DFT results

monoclinic cobalt palladium boride (CoPdB2) (No. 14), 2/2 superlattice | r²SCAN | cell volume per atom 9.0 Å³/atom
hexagonal ordered IrSn0.5Ge0.5 (No. 187), 1/1 superlattice | GGA-PBEsol | cell volume per atom 17.7 Å³/atom
orthorhombic Cu3Ag3Sn2 intermetallic (No. 25), 1/1 superlattice | PET-OMat-S (machine-learned potential) | cell volume per atom 17.1 Å³/atom
trigonal Sr2AgHgBi2 intermetallic (No. 156), 2/2 superlattice | PET-MAD-S 1.6 (machine-learned potential) | cell volume per atom 31.4 Å³/atom
Sr2FeRuO6 (Fm-3m) | PET-OMat-S (machine-learned potential) | cell volume per atom 12.4 Å³/atom
orthorhombic barium lithium arsenide (BaLiAs) (No. 63) | r²SCAN | cell volume per atom 31.5 Å³/atom
tetragonal CuInSeS (No. 81), 2/2 superlattice | GGA-PBEsol | cell volume per atom 22.4 Å³/atom
Y3Ru2Cd (P4/mmm) | r²SCAN | cell volume per atom 21.7 Å³/atom
orthorhombic La2Pd2Ga4SiGe (No. 25), 1/1 superlattice | r²SCAN | cell volume per atom 19.3 Å³/atom
monoclinic silver aluminum indium selenide (Ag2AlInSe4) (No. 4), 2/2 superlattice | PET-OMat-S (machine-learned potential) | cell volume per atom 27.5 Å³/atom
hcp yttrium (No. 194) | r2SCAN+SOC | cell volume per atom 33.5 Å³/atom [measured: volume = 33.18 Å³/atom (diffraction)]
rhombohedral TiSeHBr (No. 160) | r2SCAN+D3(BJ) | cell volume per atom 16.7 Å³/atom